Computed values

According to HSE06, zinc-blende InAs (F-43m) (+1.5% uniaxial strain along [111], other dimensions held) has a calculated E_g of 0.27 eV. Measurements on unstrained InAs (F-43m) find a band gap of 0.35 eV (298 K). At the PBEsol level, LaRu3Si2 (P6/mmm) shows an a of 5.626 Å, a lattice constant c of 3.575 Å, a mass density of 8.443 g/cm^3 and a mean nearest-neighbour (NN) spacing of 2.554 Å. Measurements on it find a = 5.676, c = 3.558 Å (powder XRD at room temperature). At the PBEsol level, BaFe2HfO6 (R3) shows a volume of 12.1 Å³ per atom. At the GW (G0W0@PBE) level, InTaS2Se2 (Pm) (remark: doubtful: the step to a band edge, which was taken from another method's bands, may not hold here) shows a calculated E_g of 0.45 eV. At the PET-OMat-S (machine-learned potential) level, Mn3Co2Ni (P4/mmm) (under biaxial strain of +1.6% in the (001) plane, other dimensions fixed) shows an E_strain of 6.992 meV per atom and a mean in-plane stress σ_∥ (positive = tensile) of 5.864 GPa. At the PBEsol level, VNi2 (I4/mmm) (remark: doubtful: it includes the strain energy of another functional's geometry) shows an enthalpy of formation of -0.21 eV per atom. At the PBE level, Co4SnP (P-6m2) shows a volume of 12.2 Å³ per atom. According to PBE, CoNi3Ge2Si2 (Pm) (ε_biax = -0.8% in the (010) plane) has a volume of 12.8 Å³ per atom. At the PBE level, CoRh4Al5 (P4/m) (at 20 GPa) shows an electronic DOS in a window of about ±0.2 eV centered on the Fermi energy of 0.254 states/eV per atom. At the PBEsol level, Sr2RuSnO6 (I4/m) shows a volume of 12.7 Å³ per atom. At the PBE level, RbNiCl3 (P63/mmc) (-1.5% biaxial strain in the (0001) plane) shows a largest on-site spin moment of 1.480 μB, an E_strain of 1.372 meV per atom and a mean in-plane stress σ_∥ (positive = tensile) of -0.584 GPa. In experiments on unstrained RbNiCl3 (P63/mmc), the ordered moment is 1.3 μB (for Ni, extrapolated to 0 K, neutron diffraction). At the r²SCAN+D3(BJ)-ATM level, NaLiI6O16 (P-4) (ε_biax = +0.8% in the (100) plane) shows a calculated E_g of 3.44 eV. At the r²SCAN+rVV10 level, ordered WS1.5Se0.5 (P-3m1) shows a lowest ω_opt(Γ) (< 0 if imaginary) of 16.45 cm^-1. At the LDA level, BiSeBr (Pnma) (-0.8% uniaxial strain along [100]) shows a calculated E_g of 1.39 eV. As measured, unstrained BiSeBr (Pnma) has an optical gap of 1.5 eV (light polarised E parallel to c). At the PET-OMat-S (machine-learned potential) level, PbSi4C5 (R3m) shows a lowest ω_opt(Γ) (< 0 if imaginary) of 72.49 cm^-1. At the PET-OMat-S (machine-learned potential) level, Fe3Se4 (C2/m) shows a volume of 16.5 Å³ per atom. As measured, Fe3Se4 (C2/m) has a volume of 17.70 Å³/atom (diffraction).